Computed values

Compound & Symmetry & Case & Theory & Remark & Result & measured \\
\hline
CaZn3Ge & P4mm & - & hybrid DFT (HSE06) & - & formation energy -0.28 eV/atom & - \\
Ti6Hf3CN2 & C2/m, monoclinic & - & DFT (PBEsol) & - & volume 14.7 Å³/atom & - \\
Ga3In2N5 & I-4m2, tetragonal & - & SevenNet-l3i5 (machine-learned potential) & without LO-TO splitting & highest zone-center phonon 619 cm-1 & - \\
Ti2NbV2Fe & C2/m & - & WC & doubtful: it includes the strain energy of another functional's geometry & energy of mixing from Ti2V3Fe and Ti2Nb3Fe in the R-3m structure 24.57 meV/atom & - \\
BeZn3Te4 & R3m & +4.5% shear strain between [1-100] and [0001] & TASK & - & calculated band gap 2.70 eV & - \\
pyrite-type SiP2 & Pa-3 & - & DFT (r2SCAN) & - & resistivity at 300 K 21.6 μΩ cm & - \\
Pb3ZnSTe2Se & Pm & +1.2% uniaxial strain along [001] & DFT (r2SCAN) & - & energy relative to the unstrained cell 0.373 meV/atom; uniaxial stress, positive in tension 0.316 GPa & - \\
W2S3Te & P3m1, trigonal & uniaxial strain ε = -1% along [11-20] & rVV10 & - & volume 20.2 Å³/atom & - \\
GeSi13 & R3m, rhombohedral & - & r2SCAN+rVV10 & - & electron effective mass 0.26 m_e & - \\
AgGa4AlTe8 & P-42m & - & r2SCAN+SOC & doubtful & electron effective mass 0.26 m_e & - \\
ZnGePAs & R3m, rhombohedral & - & DFT (r2SCAN) & - & calculated band gap 0.00 eV & - \\
GaInLa2O6 & R-3, rhombohedral & - & r2SCAN+D3(BJ) & doubtful: the cell and its end members may not have kept one structure & energy of mixing from LaGaO3 and LaInO3 in the R-3c structure 11.63 meV/atom & - \\
La2S2Se & Immm, orthorhombic & - & DFT (r2SCAN) & - & density 4.195 g/cm³; mean distance to the nearest neighbour 2.907 Å; lattice constant a 4.334 Å; lattice constant b 5.564 Å; lattice constant c 13.82 Å; mean distance from the La site to its 6 nearest neighbours 2.933 Å & - \\
Al2ZnMgSr & I-4m2, tetragonal & - & DFT (PBEsol) & - & lowest optical phonon at the zone centre (negative if imaginary) 99.06 cm⁻¹; resistivity from phonons at 300 K (in the basal plane) 16.86 μΩ cm; resistivity from phonons at 300 K (along c) 12.16 μΩ cm; electron-phonon coupling constant λ 0.363; electrons' mean free path at 300 K 9.611 nm & - \\
Mo3WSSe7 & P3m1, trigonal & - & evGW0@r2SCAN & - & calculated band gap 1.10 eV & - \\
CsNaLa2O4 & P-6m2 & - & MS-PBEl & - & formation energy -2.57 eV/atom & - \\
HgZnTe2 & P3m1, trigonal & biaxially strained by -1.5% in the (11-20) plane & M08-SO & - & calculated band gap 2.20 eV & - \\
Zr2Hf2N3 & I4/mmm, tetragonal & - & DFT (PBEsol) & - & formation energy -1.67 eV/atom & - \\
W2CaBaO8 & I-4, tetragonal & - & DFT (LDA) & doubtful & electron effective mass 1.84 m_e & - \\
Cd2SiTe4 & I-42m, tetragonal & - & r2SCAN+D4 & - & formation energy -0.34 eV/atom & - \\
BVO4 & I4_1/amd, tetragonal & - & mBJ & - & hole mass (harmonic mean over directions) 2.164 m_e & - \\
Ca2Ge4As3P & Pm, monoclinic & - & hybrid DFT (HSE06) & doubtful: it includes the strain energy of another functional's geometry & formation energy -0.42 eV/atom & - \\
FePTe & P2_1/c, monoclinic & - & DFT (r2SCAN) & - & formation energy -0.23 eV/atom & - \\
Cu2Pt & I4/mmm, tetragonal & - & hybrid DFT (HSE06) & - & calculated band gap 0.00 eV & - \\
In3Al2P2As3 & R3m & +1% biaxial strain in the (0001) plane, other dimensions held & PET-OMat-S+D3(BJ) (machine-learned potential) & - & energy relative to the unstrained cell 2.340 meV/atom; mean in-plane stress, positive in tension 1.481 GPa & - \\
Ga2Al3ScN6 & P3m1, trigonal & - & BLYP & doubtful: it includes the strain energy of another functional's geometry & formation energy -1.14 eV/atom & - \\
Mn2P & P4/nmm, tetragonal & - & hybrid DFT (HSE06) & not the ground state; doubtful & volume 16.4 Å³/atom & Mn2P (P-62m): volume 12.26 Å³/atom (diffraction) \\
ZrAl2O5 & Cmcm, orthorhombic & +1% biaxial strain parallel to (001), zero out-of-plane strain & DFT (r2SCAN) & without LO-TO splitting & highest zone-center phonon 838 cm-1 & - \\
WTiGe4 & F222, orthorhombic & - & DFT (LDA) & - & density of states within about 0.2 eV of the Fermi level 0.476 states/eV per atom & - \\
Rh2PtIn & I4/mmm & - & HISS+SOC & - & calculated band gap 0.00 eV & - \\
BaSr2Zn3O6 & C2 & at 6 GPa & DFT (r2SCAN) & - & longest distance from Zn to its first shell of neighbours 1.987 Å; change in volume -5.668 % & - \\
Pb2Sn2SSe2Te & Pmm2, orthorhombic & - & DFT (LDA) & - & volume 27.5 Å³/atom & - \\